Computed values

Calculations on PdTe2 (P-3m1) with WC yield a density of electronic states g(E) within roughly 0.2 eV on either side of the Fermi level of 0.478 states/eV per atom, an avg. Fermi velocity vF of 7.106 10⁵ m/s, an isotropically averaged Drude plasma energy of 5.804 eV, a Drude ħω_p (ab-plane component) of 5.960 eV, a c-axis Drude plasma frequency of 5.478 eV and a ρ × λ (directional average) of 12.39 10⁻¹⁶ Ω m². In experiments on it, the plasma energy is 4.5 eV (roughly, in the basal plane, at a low temperature, from the optical conductivity's spectral weight, on a single crystal).

Calculations on Al (Fm-3m) with PW91 yield a density of electronic states g(E) within roughly 0.2 eV on either side of the Fermi level of 0.390 states/eV per atom and an avg. Fermi velocity vF of 15.03 10⁵ m/s.

Calculations on Nb2ZrHfN4 (P-6m2) with DFT-LDA yield a density of electronic states g(E) within roughly 0.2 eV on either side of the Fermi level of 0.371 states/eV per atom.

Calculations on TiSnHfN3 (I4mm) with vdW-DF-cx yield a density of electronic states g(E) within roughly 0.2 eV on either side of the Fermi level of 0.353 states/eV per atom.

Calculations on MoSi3C4 (P3m1) with DFT (PBEsol) yield a density of electronic states g(E) within roughly 0.2 eV on either side of the Fermi level of 0.171 states/eV per atom, a G_Hill of 142.5 GPa, a Young's modulus (Voigt–Reuss–Hill average) of 352.7 GPa, a c11 of 443.8 GPa, a c12 of 135.1 GPa and a c13 of 87.24 GPa.

With DFT (PBE), we obtain for bcc K ((110) plane strained biaxially by -2.4%) a density of electronic states g(E) within roughly 0.2 eV on either side of the Fermi level of 0.653 states/eV per atom, an avg. Fermi velocity vF of 8.982 10⁵ m/s, an isotropically averaged Drude plasma energy of 4.652 eV, a ρ × λ (directional average) of 20.08 10⁻¹⁶ Ω m², a strain energy of 2.494 meV/atom and a half-trace of the in-plane stress tensor (compression negative) of -0.286 GPa. Experimentally, unstrained K (Im-3m) has a plasma energy of 3.94 eV (from optical plasma edge, core polarisation neglected).

With DFT (PBEsol), we obtain for LiAg (I4_1/amd) a density of electronic states g(E) within roughly 0.2 eV on either side of the Fermi level of 0.318 states/eV per atom, an avg. Fermi velocity vF of 8.881 10⁵ m/s, an isotropically averaged Drude plasma energy of 6.834 eV, a Drude ħω_p (ab-plane component) of 6.254 eV, a c-axis Drude plasma frequency of 7.868 eV and a ρ × λ (directional average) of 10.42 10⁻¹⁶ Ω m².

With DFT (PBEsol), we obtain for ZnLa (Pm-3m) (4 GPa) a density of electronic states g(E) within roughly 0.2 eV on either side of the Fermi level of 0.949 states/eV per atom, an avg. Fermi velocity vF of 4.680 10⁵ m/s, a G_Hill of 28.43 GPa, a Young's modulus (Voigt–Reuss–Hill average) of 74.93 GPa, a c11 of 86.40 GPa and a c12 of 59.73 GPa.